Computed values

Crystal	Symmetry	System	Functional	Result	experimental value
orthorhombic TaNbRu5Co	Immm, no. 71	+3% [100] uniaxial strain, lateral dimensions fixed	GGA-PBE	mean nearest-neighbour distance 2.732 Å; smallest first-neighbour distance of tantalum 2.732 Å; maximum distance from Ta to its first-shell neighbors 2.812 Å	-
tetragonal SnCdO2	P4mm, no. 99	-	PBE+D3(BJ)	cell volume per atom 17.0 A^3/atom	-
rhombohedral ordered Ga0.5Al1.5O3	R3, no. 146	strained +2.25% in shear between [1-100] and [11-20]	GGA-PBE	mean nearest-neighbour distance 1.881 Å; smallest first-neighbour distance of gallium 1.920 Å; maximum distance from Ga to its first-shell neighbors 2.129 Å	-
trigonal ordered Sn0.25Si0.75C	P3m1, no. 156	-	GGA-PBEsol	cell volume per atom 11.7 A^3/atom	-
monoclinic Zr2TaCo3	Cm, no. 8	-	DFT-LDA	magnetization M 0.13 Bohr magnetons per atom	-
B2 NiMn	Pm-3m, no. 221	-1.5% [111] uniaxial strain	DFT-LDA	cell volume per atom 11.3 A^3/atom	unstrained NiMn (Pm-3m): volume = 13.23 Å³/atom (diffraction)
sillimanite (Al2SiO5)	Pnma, no. 62	(100) plane strained biaxially by -0.8%	r²SCAN	lattice constant a 7.733 Å; b-axis length 5.722 Å; length of lattice vector c 7.437 Å; theoretical density 3.271 g/cm³; mean nearest-neighbour distance 1.673 Å; smallest first-neighbour distance of aluminum 1.708 Å	Al2SiO5 (sillimanite, Pnma): a = 7.49 Å (approximate, on the paper's own axes); unstrained Al2SiO5 (sillimanite, Pnma): density = 3.25 g/cm³ (natural fibrous gem)
hexagonal MoFeCo2P2	P-62m, no. 189	-	WC	DOS within ~0.4 eV of EF 0.783 states/eV per atom; spin polarisation near the Fermi level -19.31 %; largest local magnetic moment (spin contribution) 1.808 Bohr magnetons	-
orthorhombic CaZn2	Imma, no. 74	at 1 GPa	GGA-PBEsol	cell volume per atom 19.7 A^3/atom	-
GaAlInP3	P3m1	P3m1 order with 33% unlike pairs	GGA-PBEsol	lattice constant a 3.957 Å; length of lattice vector c 9.700 Å; theoretical density 3.844 g/cm³; mean nearest-neighbour distance 2.384 Å	-
rhombohedral ordered MgGe0.5Si0.5O3	R3, no. 146	-	PBE+D3(BJ)	CBM effective mass 0.39 m_0	-
trigonal ordered Ti0.5Zr0.5S2	P3m1, no. 156	+1.5% [11-20] uniaxial strain	HSE	calculated Eg 0.98 eV	-